First-principles data

At the DFT-r2SCAN level, Te2MoO9 (space group P-3m1) (remark: doubtful) shows a directional harmonic mean hole mass ⟨1/m_h*⟩⁻¹ of 1.309 m₀.

At the DFT-PBE level, a neutral N interstitial defect in TiCuAl4 (space group I-4m2) (24-atom cell) shows a N(E) within ~0.4 eV of E_F of 0.457 states/eV per atom.

According to HSE03, Nb substituting for Ti in ZrTiO4 (space group Pmma) (25% Nb) has a theoretical largest E_g near the Fermi energy of 3.190 eV and a theoretical gap between the highest occupied and lowest unoccupied levels of 0.000 eV. In the lab, undoped ZrTiO4 (alloy, Pbcn) shows a band gap of 3.65 eV (diffuse reflectance at room temperature).

According to DFT-PBEsol, GaBP2 (space group P-4m2) (remark: doubtful: the cell and its end members may not have kept one structure) has an enthalpy of mixing ΔH_mix from the F-43m end members GaP and BP of 218.0 meV per atom.

At the SevenNet-l3i5 (machine-learned potential) level, neutral antisite Si on the Sn sublattice in Mg2SnSiN4 (space group I-4) (32-atom cell, from the pure elements) shows an E_form of -2.6 eV.

At the DFT-r2SCAN level, Al4AsN3 (space group Pm-3m) shows a volume per atom of 11 Å³/atom.

At the DFT-r2SCAN level, the Ga5P2As3(11-20) surface (space group R3m) (4.0 Å film) (remark: doubtful: it includes the strain energy of another functional's geometry) shows a surface energy σ of 0.6 J m-2.

According to DFT-r2SCAN, the SrLaCuO4(100) surface (space group I4mm) (5.7 Å film) (remark: doubtful) has a N(E) within ~0.2 eV of E_F of 0.215 states/eV per atom.

According to DFT-PBEsol, GeSiP2 (space group Cm) has an a of 6.521 angstrom, a b of 3.457 angstrom, a cell length c of 6.541 angstrom, a crystallographic density D_x of 4.066 g cm⁻³, a mean distance to the closest neighbouring atom of 2.350 angstrom and a lattice angle β of the conventional cell of 115.7 °.

According to rev-vdW-DF2, a neutral Te vacancy (next to 6 Ge) in ScGe2SbTe5 (space group P3m1) (36-atom cell) has a theoretical largest E_g near the Fermi energy of 0.336 eV and a theoretical gap between the highest occupied and lowest unoccupied levels of 0.336 eV.

At the DFT-PBEsol level, BaMg14Ga (space group Amm2) shows a N(E) within ~0.4 eV of E_F of 0.453 states/eV per atom.

According to DFT-PBEsol, a substitutional As dopant (site 2 of 2) in Si-XII (1 in 32) (remark: doubtful) has a ΔE_sub of 0.5 eV.

According to DFT-PBE, a neutral Ge vacancy (site 2 of 4) in SnSiGe2 (space group P3m1) (32-atom cell, from the pure elements) has an E_form of 2.2 eV.

At the rev-vdW-DF2 level, a nanosheet of NbS2Cl2 (space group C2/m) (2 layers) shows an ionization potential of 5.8 eV.

According to DFT-PBE, Ti3Co3SiGe2 (space group P-6) has a net spin moment of 0.1 μB/atom.

At the r2SCAN+rVV10 level, CuCdHf2O6 (space group R3) shows a highest spin moment of any atom of 0.675 μ_B.

At the DFT-PBEsol level, TiNbO4 (space group I-4m2) shows a highest spin moment of any atom of 0.443 μ_B.

At the DFT-PBE level, the (11-20) surface of TaNbC (space group P3m1) (4.7 Å film) shows a surface energy σ of 3.2 J m-2.

According to DFT-PBE, the VNbO4(010) surface (space group P2_1/c) (9.4 Å film) has a net spin moment of 0.3 μB/atom.

At the DFT-r2SCAN level, Pb substituting for Nb (site 1 of 3) in HfTa2Nb3N6 (space group Pm) (1 in 6) shows a N(E) within ~0.4 eV of E_F of 0.278 states/eV per atom.

According to DFT (LDA), a neutral Mg vacancy in MgO (space group Fm-3m) (54-atom cell) has a mean outward NN displacement Δr around the defect of 0.107 angstrom and a maximum host-atom displacement Δr_max of 0.107 angstrom.

According to DFT-PBEsol, N substituting for C (next to 1 Al and 3 V) in AlVC2 (space group P6_3mc) (6.25% N) has an a of 3.297 angstrom, a cell length c of 9.761 angstrom, an average distance from the dopant site to its 4 nearest neighbors of 1.956 angstrom and a change in cell volume per atom of -0.751 %.

At the PBE+D3 level, InSbGaAl2As5 (space group Cm) (remark: doubtful: the cell and its end members may not have kept one structure) shows an enthalpy of mixing ΔH_mix from the Cm end members In2GaAl2As5 and Sb2GaAl2As5 of 23.89 meV per atom.

At the DFT-PBE level, the Fe2Ni(10-11) surface (space group P-3m1) (7.9 Å film) shows a vacuum work function of 4.6 eV.